We ran r2SCAN+rVV10 on triclinic TaMoReS6 (P1) and found that its density is 6.61 g/cm³, its energy above competing phases is -33 meV/atom and its cohesive energy is 5.55 eV/atom.

When TiNiSi-type LaPtSn (Pnma) is calculated with r2SCAN meta-GGA, the volume is 24.2 Å³ per atom. Experimentally, LaPtSn (Pnma) has a volume of 23.63 Å³/atom (diffraction).

When monoclinic Cu2ZnSiTe2S2 (C2) is calculated with HSE06 with spin-orbit coupling, the computed band gap is 1.66 eV.

When v_Ga[0] in rhombohedral GaSiTe (R-3m) (Ga-rich) is calculated with r2SCAN+rVV10, the defect formation energy is 2.00 eV.

We ran r2SCAN meta-GGA on tetragonal Pd15InBi4 (P4/mmm) and found that its bulk modulus is 144 GPa.

We ran the study of doping limits (r2SCAN, against HSE06's band edges) on orthorhombic BaCaGe (Pnma) and found that its n-type doping limit below the conduction-band bottom is -0.718 eV.

When orthorhombic Gd2Ni2Al (Immm) (element: H) is calculated with r2SCAN+rVV10, the mean binding energy of H in the voids is 0.68 eV, the swelling on filling with H is 15.3 % and the H atoms taken up per formula unit is 4.

We ran r2SCAN meta-GGA on the tetragonal IrGa3(111) surface (P42/mnm) and found that its ionization potential is 4.59 eV.